Calculations on HfGdGe (space group P4/nmm) with r²SCAN yield a maximum atomic magnetic moment μ_max of 7.30 Bohr magnetons, a magnetic polarization J of 0.08 T, an absolute value of the spin polarization at E_F of 9 % and an energy gain of the FM state over the most stable alternative spin configuration of -32 meV per magnetic atom.
With r²SCAN, we obtain for Cu6InO8 (space group Fm-3m) a maximum atomic magnetic moment μ_max of 0.54 Bohr magnetons, a magnetic polarization J of 0.05 T, an absolute value of the spin polarization at E_F of 4 % and an energy gain of the FM state over the most stable alternative spin configuration of -44 meV per magnetic atom.
With r²SCAN, we obtain for KGdMo2O8 (potassium gadolinium molybdate) (space group Pbcn) (remark: the magnetic order is undecided) a maximum atomic magnetic moment μ_max of 6.87 Bohr magnetons, a magnetic polarization J of 0.00 T and an energy gain of the FM state over the most stable alternative spin configuration of 0.0 meV per magnetic atom.
Calculations on Fe2CoLi3O6 (space group C2/m) with r²SCAN yield a maximum atomic magnetic moment μ_max of 3.91 Bohr magnetons, a magnetic polarization J of 0.00 T and an energy gain of the FM state over the most stable alternative spin configuration of -3 meV per magnetic atom.
Calculations on MoAg8Sb7S8 (space group P1) with r2SCAN+rVV10 (remark: the magnetic order is undecided) yield a maximum atomic magnetic moment μ_max of 0.96 Bohr magnetons, a magnetic polarization J of 0.02 T, an absolute value of the spin polarization at E_F of 21 % and an energy gain of the FM state over the most stable alternative spin configuration of 0.0 meV per magnetic atom.
With HSE, we obtain for V2WO6 (space group P42/mnm) a maximum atomic magnetic moment μ_max of 1.52 Bohr magnetons, a magnetic polarization J of 0.00 T and an energy gain of the FM state over the most stable alternative spin configuration of -30 meV per magnetic atom. Measurements on it find an ordered moment of 0.9 μB (for V, neutron powder diffraction).
With r²SCAN, we obtain for In3Ca8 (space group P-1) (remark: the magnetic order is undecided) a maximum atomic magnetic moment μ_max of 0.10 Bohr magnetons, a magnetic polarization J of 0.02 T and an absolute value of the spin polarization at E_F of 42 %.
With r2SCAN+rVV10, we obtain for GdBiTe3 (space group R3m) (remark: the magnetic order is undecided) a maximum atomic magnetic moment μ_max of 7.03 Bohr magnetons, a magnetic polarization J of 0.47 T and an energy gain of the FM state over the most stable alternative spin configuration of -1 meV per magnetic atom.
Calculations on Ba24Ge7WO40 (space group I-4m2) with r2SCANh (remark: the magnetic order is undecided) yield a maximum atomic magnetic moment μ_max of 0.60 Bohr magnetons and a magnetic polarization J of 0.02 T.
Calculations on CoSrOS (space group P6_3mc) with r2SCAN+rVV10 yield a maximum atomic magnetic moment μ_max of 2.18 Bohr magnetons, a magnetic polarization J of 0.00 T and an energy gain of the FM state over the most stable alternative spin configuration of -22 meV per magnetic atom.
With r2SCAN+U, we obtain for CaMnP2O7 (space group P-1) a maximum atomic magnetic moment μ_max of 4.30 Bohr magnetons, a magnetic polarization J of 0.00 T and an energy gain of the FM state over the most stable alternative spin configuration of -2 meV per magnetic atom.
Calculations on L21 VMn2Si with r²SCAN yield a maximum atomic magnetic moment μ_max of 0.87 Bohr magnetons, a magnetic polarization J of 0.26 T and an absolute value of the spin polarization at E_F of 100 %.
Calculations on ordered FeGa0.25Al0.75 (space group I4/mmm) with r²SCAN yield a maximum atomic magnetic moment μ_max of 2.38 Bohr magnetons, a magnetic polarization J of 0.00 T and an absolute value of the spin polarization at E_F of 0.00 %.
With r2SCAN+rVV10, we obtain for Ni2Te4I (space group C2) (remark: the magnetic order is undecided) a maximum atomic magnetic moment μ_max of 0.71 Bohr magnetons, a magnetic polarization J of 0.06 T and an absolute value of the spin polarization at E_F of 45 %.
With r²SCAN, we obtain for Mn2P5O16 (space group P2/c) (remark: the magnetic order is undecided) a maximum atomic magnetic moment μ_max of 2.90 Bohr magnetons, a magnetic polarization J of 0.00 T and an energy gain of the FM state over the most stable alternative spin configuration of 0.0 meV per magnetic atom.
With r²SCAN, we obtain for CoSc2Si2 (space group C2/m) (remark: the magnetic order is undecided) a maximum atomic magnetic moment μ_max of 0.70 Bohr magnetons, a magnetic polarization J of 0.06 T, an absolute value of the spin polarization at E_F of 36 % and an energy gain of the FM state over the most stable alternative spin configuration of -2 meV per magnetic atom.